1. Sn3ZnSeTe3 (R3m): PET-MAD-S 1.6 (machine-learned potential) volume 38.9 Å³/atom
2. ZnCd2Te3 (I-4m2): r2SCAN volume 33.0 Å³/atom
3. Mo2S3Se (P-3m1): PBE+D3(BJ) volume 17.9 Å³/atom
4. Mo3WS4Se4 (P3m1): PBE+D3(BJ) volume 18.5 Å³/atom
5. PtMg2Li (Fm-3m), under biaxial strain of +1% in the (111) plane: PET-OMAD-S (machine-learned potential) volume 16.3 Å³/atom
6. Zn2SeTe (R3m): Stillinger-Weber (force field) volume 25.6 Å³/atom
7. InGaZnO4 (R3m), -0.75% uniaxial strain along [1-100]: PET-OMat-S (machine-learned potential) volume 12.1 Å³/atom
8. antifluorite PbMg2: PET-MAD-S 1.6 (machine-learned potential) volume 26.7 Å³/atom; vs experimental value: volume = 26.38 Å³/atom (293 K, diffraction)
9. SnSiO4 (R-3m): rigid-ion Morse (force field) volume 22.3 Å³/atom
10. theta-TaN, pressurized to 12 GPa: PET-OMat-S (machine-learned potential) volume 10.6 Å³/atom; vs experimental value: TaN (P-6m2) at ambient pressure: volume = 10.78 Å³/atom (diffraction)
11. L12 FePd3 (Pm-3m), under biaxial strain of +2.4% in the (001) plane: MEAM (force field) volume 14.4 Å³/atom
12. NbBiBa2O6 (I4/m): MACE-MPA-0 (machine-learned potential) volume 16.4 Å³/atom
13. In3NPAs (Imm2): PBEsol+D3(BJ) volume 22.3 Å³/atom
14. MnLiPO4 (Pnma): PBE+U volume 11.2 Å³/atom; vs experimental value: volume = 10.81 Å³/atom (diffraction)
15. WTaS4 (P2/m): PBE+D3(BJ) volume 17.8 Å³/atom
16. ZrMoN2 (P-3m1), +0.5% biaxial strain in the (0001) plane: PBE volume 11.2 Å³/atom